Crystal; Space group; System; Method; Result; measured
BaCaCoN2; C2/m; -; HSE06; computed band gap 1.61 eV; -
K2W7S16; Pc; -; r2SCAN+rVV10; "density 4.97 g/cm³; energy above competing phases 62 meV/atom; cohesive energy 5.31 eV/atom"; -
GeSi3; P-3m1; -; HSE06; computed band gap 0.58 eV; -
Heusler Pd2MnSn; -; -; r²SCAN; volume 16.3 Å³ per atom; volume 16.25 Å³/atom (diffraction)
Li5NiCu2Sn3; I-4m2; (103) surface; RPBE; adsorption energy of whole H2 in RPBE -0.21 eV; -
Rb2Ni2C6O15; R-3c; neutral oxygen monovacancy; r2SCAN+U; change of the net moment by a vacancy 0.00 μB; -
Sc15Ru8IrPt7Si; Cm; (001) surface; PBEsol; surface energy 1.88 J/m²; -
K2SeS4; P-1; -; HSE06+D3; computed band gap 2.10 eV; -
LiSc3O4; I4/mmm; -; r²SCAN; bulk modulus 178 GPa; -
CuMg23Cd7GaO32; Cm; -; r2SCANh; "computed band gap with spin-orbit coupling 0.91 eV; density 4.10 g/cm³; energy above competing phases 125 meV/atom"; -
LaPt3Au2; R3m; -; r²SCAN; net moment 0.00 μB per atom; -
KNi2Si2F; I4/mmm; -; r²SCAN; energy of formation -0.81 eV per atom; -